Computed values

According to DFT (LDA), Ba₂BiTaO₆ (P4/mmm) (pressure: 16 GPa) has a density of states N(E) averaged over approximately E_F ± 0.2 eV of 0.111 states/eV per atom.
At the LAK level, TaWVP₃ (Cm) shows a density of states N(E) averaged over approximately E_F ± 0.2 eV of 0.413 states/eV per atom.
According to AM05, Ru3Pd2Ge2Si3 (Cmmm) (remark: doubtful) has a density of states N(E) averaged over approximately E_F ± 0.2 eV of 0.312 states/eV per atom.
According to DFT-r2SCAN, AlNi (R3̄m) has a density of states N(E) averaged over approximately E_F ± 0.2 eV of 0.374 states/eV per atom and a Fermi-surface average of v_F of 6.710 10⁵ m/s.
At the DFT-PBEsol level, Pt6TiSi2 (P-6) (-2% biaxial strain in the (0001) plane) shows a density of states N(E) averaged over approximately E_F ± 0.2 eV of 0.217 states/eV per atom, an E(ε) − E(0) of 6.304 meV/atom and a half-trace of the in-plane stress tensor (compression negative) of -3.668 GPa.
At the revPBE level, Ag₃Hg (Pm3̄m) shows a density of states N(E) averaged over approximately E_F ± 0.2 eV of 0.255 states/eV per atom and a Fermi-surface average of v_F of 13.29 10⁵ m/s.
According to DFT-PBE, IrPt₇ (Cmmm) (-1% biaxial strain parallel to (001)) has a density of states N(E) averaged over approximately E_F ± 0.2 eV of 1.605 states/eV per atom.
According to WC, LiNiAl2 (Fm-3m) has a density of states N(E) averaged over approximately E_F ± 0.2 eV of 0.250 states/eV per atom and a Fermi-surface average of v_F of 9.327 10⁵ m/s.
At the RPBE level, Hg4SSeTe2 (P4/mmm) shows a density of states N(E) averaged over approximately E_F ± 0.2 eV of 0.546 states/eV per atom.
According to LDA (VWN), MgCdTe2 (R-3m) (remark: doubtful) has a density of states N(E) averaged over approximately E_F ± 0.2 eV of 0.224 states/eV per atom.
According to revTPSS, NbRhCoAg (Pmmm) has a density of states N(E) averaged over approximately E_F ± 0.2 eV of 0.242 states/eV per atom and a Fermi-surface average of v_F of 3.816 10⁵ m/s.
At the AM05 level, NbMo (Pm3̄m) shows a density of states N(E) averaged over approximately E_F ± 0.2 eV of 0.566 states/eV per atom, a Fermi-surface average of v_F of 8.649 10⁵ m/s, a polycrystalline shear modulus in the Voigt-Reuss-Hill approximation of 89.96 GPa, a Young's modulus (Voigt–Reuss–Hill average) of 239.2 GPa, a directionally averaged bare plasma frequency of 8.515 eV and a (ρλ)_avg over directions of 6.227 10⁻¹⁶ Ω m².
According to DFT-PBE, MgZrOs2C4 (P4mm) (+1% biaxial strain in the (110) plane) has a density of states N(E) averaged over approximately E_F ± 0.2 eV of 0.521 states/eV per atom, an E(ε) − E(0) of 2.069 meV/atom and a half-trace of the in-plane stress tensor (compression negative) of 2.741 GPa.
At the PBE+rVV10L level, an atomically thin sheet of SnZrTe₄ shows a density of states N(E) averaged over approximately E_F ± 0.2 eV of 0.348 states/eV per atom.
According to DFT-PBEsol, face-centered cubic Mo has a density of states N(E) averaged over approximately E_F ± 0.2 eV of 1.250 states/eV per atom and a Fermi-surface average of v_F of 5.513 10⁵ m/s.
According to r2SCAN+D3(BJ), ZnSiN₂ (P6̄m2) has a density of states N(E) averaged over approximately E_F ± 0.2 eV of 0.253 states/eV per atom and a Fermi-surface average of v_F of 5.163 10⁵ m/s.
According to DFT-PBEsol, Ge₃C (P3m1) (-1.2% biaxial strain parallel to (101̄0)) has a density of states N(E) averaged over approximately E_F ± 0.2 eV of 0.133 states/eV per atom, an E(ε) − E(0) of 3.477 meV/atom and a half-trace of the in-plane stress tensor (compression negative) of -2.641 GPa.
According to DFT (LDA), AuPd₃ (Pm3̄m) (cell parameters taken from AuAg₃) has a density of states N(E) averaged over approximately E_F ± 0.2 eV of 1.398 states/eV per atom.
Experiment gives unstrained Mn3Ga (I4/mmm) an ordered moment of 2 μB (powder, for Mn, neutron diffraction). According to revTPSS, D022 Mn₃Ga (+3% uniaxial strain parallel to [100]) has a density of states N(E) averaged over approximately E_F ± 0.2 eV of 0.727 states/eV per atom, a Fermi-surface average of v_F of 3.094 10⁵ m/s, a spin polarization near the Fermi level of -50.40 % and a largest local magnetic moment (spin contribution) of 2.792 μ_B.
At the DFT-PBEsol level, Ti₅CN₄ (I4/m) (-0.8% biaxial strain parallel to (001)) shows a density of states N(E) averaged over approximately E_F ± 0.2 eV of 0.378 states/eV per atom, an E(ε) − E(0) of 2.602 meV/atom and a half-trace of the in-plane stress tensor (compression negative) of -5.524 GPa.
According to DFT-PBEsol, CrWN₂ (R3̄m) (cell parameters taken from CrNbN₂) has a density of states N(E) averaged over approximately E_F ± 0.2 eV of 0.688 states/eV per atom, a Fermi-surface average of v_F of 4.271 10⁵ m/s, a spin polarization near the Fermi level of 17.28 % and a largest local magnetic moment (spin contribution) of 1.964 μ_B.
At the DFT (LDA) level, ZrTe (P6̄m2) (+1.5% biaxial strain parallel to (0001)) (remark: doubtful) shows a density of states N(E) averaged over approximately E_F ± 0.2 eV of 0.169 states/eV per atom.
According to PBE+SOC, ZrCu (P4/nmm) (cell parameters taken from ZrAg) has a density of states N(E) averaged over approximately E_F ± 0.2 eV of 0.662 states/eV per atom and a Fermi-surface average of v_F of 4.176 10⁵ m/s.
At the DFT-PBEsol level, FeNbS₄ (P6̄m2) shows a density of states N(E) averaged over approximately E_F ± 0.2 eV of 0.689 states/eV per atom, a spin polarization near the Fermi level of -17.83 % and a largest local magnetic moment (spin contribution) of 1.710 μ_B.
At the revTPSS level, HfZrN2 (P-6m2) shows a density of states N(E) averaged over approximately E_F ± 0.2 eV of 0.268 states/eV per atom.
At the RPBE level, WN (P6̄m2) (cell parameters taken from WC) shows a density of states N(E) averaged over approximately E_F ± 0.2 eV of 0.526 states/eV per atom and a Fermi-surface average of v_F of 6.757 10⁵ m/s.
According to DFT-PBEsol, RuRh (R-3m) has a density of states N(E) averaged over approximately E_F ± 0.2 eV of 0.987 states/eV per atom, a Fermi-surface average of v_F of 6.273 10⁵ m/s, a directionally averaged bare plasma frequency of 9.326 eV, a bare in-plane plasma frequency ω_p,ab of 9.574 eV, a ħω_p,c of 8.811 eV and a (ρλ)_avg over directions of 4.119 10⁻¹⁶ Ω m².
At the DFT-PBEsol level, CaCuO₂ (Cmcm) (cell parameters taken from SrCuO₂) shows a density of states N(E) averaged over approximately E_F ± 0.2 eV of 0.181 states/eV per atom.
When HfN (Fm-3m) is measured, the shear modulus is 202 GPa (cubic), the Young's modulus is 420 GPa (ceramic, 298 K, stoichiometric, porosity unknown), the C11 is 679 GPa (295 K, neutron scattering) and the C12 is 119 GPa (295 K, neutron scattering). At the DFT-PBE level, delta-HfN shows a density of states N(E) averaged over approximately E_F ± 0.2 eV of 0.300 states/eV per atom, a Fermi-surface average of v_F of 11.07 10⁵ m/s, a polycrystalline shear modulus in the Voigt-Reuss-Hill approximation of 153.0 GPa, a Young's modulus (Voigt–Reuss–Hill average) of 386.7 GPa, a c11 of 598.9 GPa and a c12 of 109.9 GPa.
According to DFT (LDA), InPbTe (R-3m) (at 1.5 GPa) has a density of states N(E) averaged over approximately E_F ± 0.2 eV of 0.134 states/eV per atom.
According to PBEsol+D3, MgSnAs₂ (P3m1) has a density of states N(E) averaged over approximately E_F ± 0.2 eV of 0.091 states/eV per atom.
According to DFT-r2SCAN, Th₃Al₂ (P4/mbm) has a density of states N(E) averaged over approximately E_F ± 0.2 eV of 1.109 states/eV per atom.